First-principles data

triclinic Li3GaAs2Mo2O14 [P-1, triclinic]
functional: r2SCAN
mean atomic volume: 11.3 Å3/atom

monoclinic TaSbO5 [Pm, monoclinic]
functional: HSE06@PBE
calculated VBM–CBM gap: 3.01 eV

gallium sulfide (GaS), 2D slab, +0.8% uniaxial strain in its plane, at right angles to a shortest lattice vector
functional: PBE
average nearest-neighbour interatomic distance: 2.359 Å
height difference Δz between the highest and lowest atoms: 4.635 Å
shortest S–X distance (X in the first shell): 2.359 Å
maximum first-shell S–neighbour separation r_max: 2.366 Å
in-plane transverse strain: -0.176 %

rock-salt RbI [Fm-3m, cubic], at 1 GPa
functional: RPBE
mean atomic volume: 52.1 Å3/atom
measured: RbI (Fm-3m) at ambient pressure: volume 49.21 Å³/atom (diffraction)

orthorhombic GeHf3O8 [Amm2, orthorhombic]
functional: PBE
density: 8.494 g/cc
average nearest-neighbour interatomic distance: 2.008 Å
unit-cell edge length a: 6.759 Å
cell length b: 13.45 Å
c lattice constant: 6.332 Å

rhombohedral Al5PAs4 [R3m, rhombohedral], -1% biaxial strain in the (0001) plane
functional: revTPSS
conduction-band effective mass: 0.31 m0

rhombohedral iron gallium oxide (Fe3GaO6) [R3, rhombohedral]
functional: mBJ
largest single-site spin moment (m_max): 4.088 μB

triclinic V4HCl [P-1, triclinic]
functional: PBE
DOS near E_F (about ±0.2 eV): 0.725 states/eV per atom

hexagonal Li6PBi [P-6m2, hexagonal], +0.75% biaxial strain in the (0001) plane
functional: LDA (VWN)
calculated VBM–CBM gap: 0.26 eV

Ge3Sn [P-4m2]
functional: PBE+SOC
remark: doubtful
DOS near E_F (about ±0.2 eV): 0.041 states/eV per atom

cubic HgSO4 [F-43m, cubic]
functional: revPBE
conduction-band effective mass: 0.81 m0

FeIr6Pd [P4/mmm]
functional: MACE-MPA-0 (machine-learned potential)
bulk elastic modulus: 320 GPa

trigonal yttrium indium nitride (Y2InN3) [P-3m1, trigonal], on the lattice of Sc2InN3
functional: PBE
calculated E_g (direct): 1.698 eV

As2S3 [C2/m]
functional: revPBE+D3(BJ)
conduction-band effective mass: 0.25 m0

tetragonal tantalum silicide (TaSi2) [I4/mmm, tetragonal]
functional: PBE
DOS near E_F (about ±0.2 eV): 0.276 states/eV per atom
Fermi velocity averaged over the Fermi surface: 7.753 10⁵ m/s

rhombohedral lithium niobium tantalum oxide (Li2NbTaO6) [R3, rhombohedral]
functional: LDA
calculated VBM–CBM gap: 4.07 eV